First-principles data

According to WC, the (1 0 0) facet of C54-Si2Ti (t_film = 7.1 Å) has a DOS within ~0.2 eV of E_F of 0.631 states/eV per atom. According to PET-OMat-S (machine-learned potential), Zr2V3Zn in R-3m has a VRH shear modulus G of 29.37 GPa, a polycrystalline Young's modulus (Hill) of 81.23 GPa, a highest Gamma-point phonon wavenumber of the calculated cell of 262.0 cm^-1, a ΔH_mix relative to ZrV2 (Fd-3m) and ZrZn2 (Fd-3m) of 21.00 meV/atom, a Poisson's ratio (Voigt–Reuss–Hill average) of 0.383 and a longitudinal sound speed in the polycrystalline material of 4.822 km s⁻¹. At the PBE0@PBE level, the (0 1 0) facet of As6Ga5In in Cm (t_film = 12.2 Å) shows a VBM depth below vacuum of 5.61 eV. According to PET-OMAD-S (machine-learned potential), AuInSn in P3m1 has a volume per atom of 23.3 Å³ per atom. At the DFT-PBEsol level, EuLaO8V2 in I-4m2 shows a volume per atom of 14.4 Å³ per atom. At the HSE06@PBE level, a two-dimensional crystal of ClRe3S4 in P-1 (1L) shows a calculated smallest direct gap of 2.261 eV. According to DFT-PBE, the (0001) surface of α-quartz SiO2 in P3121 (5.5 Å film) has an average nearest-neighbor distance ⟨d_NN⟩ of 1.579 Å, a slab thickness d between the centres of the outermost atoms of 4.657 Å and a minimum nearest-neighbour distance of 1.524 Å. According to HSE06@PBE, a neutral oxygen vacancy defect (VO) (site 1 of 6) in ordered Hf0.75Zr0.25O2 in Amm2 (24 atoms/cell) has a calculated largest energy gap near the Fermi level of 3.676 eV and a calculated energy gap between occupied and unoccupied states of 2.245 eV. At the DFT-PBE level, neutral boron in an interstitial position (B_i) in Ni in I4/mmm (27-atom supercell at +1.5% (001) epitaxial strain) shows a DOS within ~0.4 eV of E_F of 1.486 states/eV per atom, a spin polarization near the Fermi level of -63.40 %, a cell spin magnetic moment of 14.94 μ_B and a largest single-site spin moment (m_max) of 0.660 μ_B. At the DFT-PBEsol level, a neutral indium vacancy defect (VIn) (site 2 of 2) in InSb-IV in Cmcm (24 atoms/cell) shows a DOS within ~0.4 eV of E_F of 0.415 states/eV per atom. In experiments on bulk PbSe0.5Te0.5 (alloy, Fm-3m), the band gap is 0.3 eV (300 K, optical gap). At the DFT (r2SCAN) level, the (11-20) surface of Pb2SeTe in R-3m (4.5 Å film) shows a calculated smallest direct gap of 1.664 eV. According to DFT-PBEsol, GeO4Ti in P2_1/c has a volume per atom of 9.9 Å³ per atom. According to rev-vdW-DF2, a neutral tellurium vacancy defect (VTe) (next to 6 Ge) in trigonal Bi2Ge2Te5 (36-atom cell, μ_i = μ_i(pure element)) has a formation energy E_f of 2.31 eV. At the DFT (r2SCAN) level, a substitutional cadmium impurity at the zinc site (CdZn) in Al3C3Zn in R3m (25% Cd-doped) (remark: doubtful) shows a DOS within ~0.4 eV of E_F of 0.390 states/eV per atom. According to WC, PdPt3 in Pm-3m has a θ_D from elastic constants of 249.5 K. As measured, PbS (Fm-3m) has an electron affinity of 4.6 eV (300 K). According to LAK, the (0 0 1) facet of rock-salt PbS (t_film = 14.8 Å) has an EA of 3.10 eV. According to DFT-PBEsol, CoNi2Si6 in P-3m1 has a DOS within ~0.4 eV of E_F of 0.206 states/eV per atom. At the DFT (LDA) level, the (1 1 0) facet of Co2SnV in Fm-3m (t_film = 8.4 Å) shows a DOS within ~0.2 eV of E_F of 1.081 states/eV per atom, a spin polarization near the Fermi level of -0.43 % and a largest single-site spin moment (m_max) of 0.652 μ_B. According to revPBE, ordered Mg0.25Zn0.75O in Pm-3m has a ΔH_mix relative to MgO (Fm-3m) and ZnO (Fm-3m) of -4.478 meV/atom. Measurements on CSi (4H, P63mc) find an electron affinity of 3.6 eV. At the DFT (LDA) level, the (10-10) facet of CSi in P6_3/mmc (t_film = 4.9 Å) shows an EA of 5.91 eV. According to DFT-PBEsol, the (010) surface of WMoSi4 in Cmmm (11.7 Å film) has a DOS within ~0.2 eV of E_F of 0.399 states/eV per atom. According to DFT (LDA), Li3Al2 in R-3m has a DOS within ~0.4 eV of E_F of 0.190 states/eV per atom. At the DFT (r2SCAN) level, ordered Cd0.625Zn0.375S0.5Se0.5 in Cm shows a formation enthalpy of -0.78 eV per atom. According to LDA+U, a substitutional indium impurity at the lead site (InPb) in tetragonal O3PbTi in P4mm (25% In-doped) has a cell spin magnetic moment of 0.969 μ_B and a largest single-site spin moment (m_max) of 0.466 μ_B.